Computed values

r2SCAN gives a sheet of TiBr2 an electron affinity of 4.25 eV. PET-OMAD-S (machine-learned potential) gives InGa₃Sb₃As (space group P3m1) a Hill-averaged shear modulus G_H of 23.02 GPa, a Young's modulus E in the Hill approximation of 59.51 GPa, an elastic constant C11 of 77.90 GPa, an elastic constant C12 of 33.52 GPa, an elastic constant C13 of 26.61 GPa and an elastic constant C33 of 102.6 GPa. PBE gives RuAl₂ (space group I4/mmm) (at p = 12 GPa) a V/N of 13.2 Å^3/atom. PBEsol predicts that HfWCSi (space group R3m) has a V/N of 14.0 Å^3/atom. PBE predicts that Ba2MgFe4Sn4 (space group Cmcm) has a lattice constant a of 11.66 Å, a lattice parameter b of 7.438 Å and a lattice parameter c of 12.29 Å. r2SCAN gives CuZnS₂ (space group P4̄m2) a D(E) averaged from about 0.2 eV below to about 0.2 eV above E_F of 0.645 states/eV per atom and a mean Fermi speed of 3.352 10⁵ m/s. CHGNet 0.3.0 (machine-learned potential) gives ScFeGe (space group P6̄2m) (+1.6% uniaxial strain parallel to [0001]) a V/N of 16.0 Å^3/atom. r2SCAN predicts that PbSrTi2O6 (space group Fm-3m) (-2% uniaxial strain along [001]) has a V/N of 12.0 Å^3/atom. HSE06+D3(BJ) gives In₂GaAl₂P₅ (space group R3m) a calculated minimum direct energy gap of 1.990 eV. PBE+D3(BJ) gives Cd₂Ti₂P₃Cl₃ (space group C2/m) a conduction-band effective mass of 0.97 m_e. When unstrained LaCuSTe (P21/c) is measured, the volume is 23.46 Å³/atom (153 K, diffraction). PBE+D3 gives LaCuSTe (space group P21/c) (-0.75% biaxial strain in the (010) plane) a V/N of 23.2 Å^3/atom. PBEsol gives Fe₃Co₃Pb₂C₂ (space group Pmmm) a formation energy from the elements of 0.23 eV atom⁻¹.